We ran PBEsol on CrRuPd6 (P4/mmm) and found that its cell volume per atom is 14 Å³/atom. We ran LDA on MnIrO4 (P2/m, No. 10) and found that its electronic DOS in a window of about ±0.2 eV centered on the Fermi energy is 0.525 states/eV per atom, its spin polarization near the Fermi level is 28.36 % and its largest on-site spin moment is 2.762 μB. We ran r2SCAN+SOC on LiTiZr2O6 (I4/m, No. 87) (lattice parameters set to LiTiPb2O6 values) and found that its net spin moment is 0.1 μB per atom. We ran r2SCAN on IrCo6Ni5 (Cmmm, No. 65) (uniaxially strained by +4.5% along [001], zero transverse strain) and found that its electronic DOS in a window of about ±0.4 eV centered on the Fermi energy is 0.881 states/eV per atom, its spin polarization near the Fermi level is -61.54 %, its largest on-site spin moment is 2.067 μB, its strain-induced change in total energy is 21.36 meV/atom and its tension-positive uniaxial stress is 13.20 GPa. We ran HSE06 on Au2In5 (C2/m, No. 12) and found that its electronic DOS in a window of about ±0.2 eV centered on the Fermi energy is 0.316 states/eV per atom. We ran r2SCAN+rVV10 on Ba2Ca2As2O (I4/mmm, No. 139) and found that its electron effective mass is 0.23 m_0. We ran r2SCAN on double perovskite strontium copper tellurate and found that its cell volume per atom is 13 Å³/atom. When Sr2CuTeO6 (I4/m) is measured, the volume is 12.49 Å³/atom (diffraction). We ran EAM (force field) on Fe5PtPdNi (Amm2, No. 38) ((001)-plane biaxial strain: +0.5%) and found that its strain-induced change in total energy is 0.150 meV/atom and its mean in-plane stress σ∥ (positive = tensile) is 0.403 GPa.